DFT results

* BeMgS2 in Pna2_1: r2SCAN+rVV10 calculated smallest direct gap 4.73 eV
* W2Mg3H18 in P-3: r2SCANh calculated smallest direct gap 5.36 eV, crystallographic density D_x 4.12 g cm⁻³, E_hull (compound itself excluded from the hull) -6 meV atom⁻¹
* CaSiO3 in R-3: HSE calculated smallest direct gap 8.01 eV
* PdTeO4 in P2/m: HSE calculated smallest direct gap 2.11 eV
* monoclinic copper(II) fluoride in P2_1/c: r²SCAN calculated smallest direct gap 1.56 eV
* AuNbN2 in R-3m: HSE calculated smallest direct gap 0.71 eV
* Be4Te3Se in P-4m2: HSE calculated smallest direct gap 2.63 eV
* K4PbO5 in P-1: HSE calculated smallest direct gap 2.38 eV, calculated band gap including spin-orbit coupling 2.40 eV
* SnRh2ZnO6 in C2/m: r2SCAN+rVV10 calculated smallest direct gap 0.74 eV
* RuGaO4 in P2_12_12: HSE calculated smallest direct gap 1.54 eV, crystallographic density D_x 6.44 g cm⁻³
* PdS2O7 in P-4n2: HSE calculated smallest direct gap 1.58 eV, calculated band gap including spin-orbit coupling 1.51 eV
* Co3MnO4 in Pmn21: r2SCAN+U calculated smallest direct gap 0.95 eV
* AlDy2RbO5 in R32: r²SCAN (remark: 4f levels left out) calculated smallest direct gap 4.41 eV
* RhZnLa2Se6 in P1: r2SCAN+rVV10 calculated smallest direct gap 0.11 eV
* ZnGe2P2 in F222: r2SCAN+rVV10 calculated smallest direct gap 0.47 eV
* Ba2Zn4Mn2As2Te5 in I-4m2: HSE calculated smallest direct gap 1.37 eV, calculated band gap including spin-orbit coupling 1.24 eV
* MoMnLiO4F in P-1: HSE calculated smallest direct gap 3.38 eV, calculated band gap including spin-orbit coupling 3.38 eV
* CoO(CO2)F in P4/nmm: r2SCAN+U+rVV10 calculated smallest direct gap 1.34 eV
* In2CuLiTe4 in Pc: HSE calculated smallest direct gap 1.59 eV, calculated band gap including spin-orbit coupling 1.32 eV
* Zn3MgS4 in R3m: HSE calculated smallest direct gap 3.19 eV [observed: Zn0.75Mg0.25S (alloy, P63mc): band gap 3.95 eV (film, 300 K, optical transmission)]
* Pt3ZnO4 in Cmmm: HSE calculated smallest direct gap 0.86 eV
* Ga3In5Tl3AuCs8 in R3c: r2SCAN+rVV10 calculated smallest direct gap 0.85 eV
* Ba2HgF6 in Cmce: r²SCAN calculated smallest direct gap 3.26 eV
* PaYbO3 in Pnma: HSE calculated smallest direct gap 1.84 eV
* AuRhS2 in R-3m: HSE calculated smallest direct gap 2.34 eV
* SrCuSF in P4/nmm: HSE calculated smallest direct gap 2.87 eV [observed: band gap 3.1 eV]
* NbGaCoS4 in Pc: r2SCAN+rVV10 calculated smallest direct gap 0.99 eV
* Be2Sb2O7 in P-1: HSE calculated smallest direct gap 3.15 eV
* ZrSi2N4 in I-4: HSE calculated smallest direct gap 3.95 eV
* IrFe2MnO6 in P-1: r2SCAN+U calculated smallest direct gap 0.57 eV
* rubidium auride in Cmcm: HSE calculated smallest direct gap 0.31 eV, calculated band gap including spin-orbit coupling 0.30 eV
* C15H7N5Se in P2_1: HSE calculated smallest direct gap 1.08 eV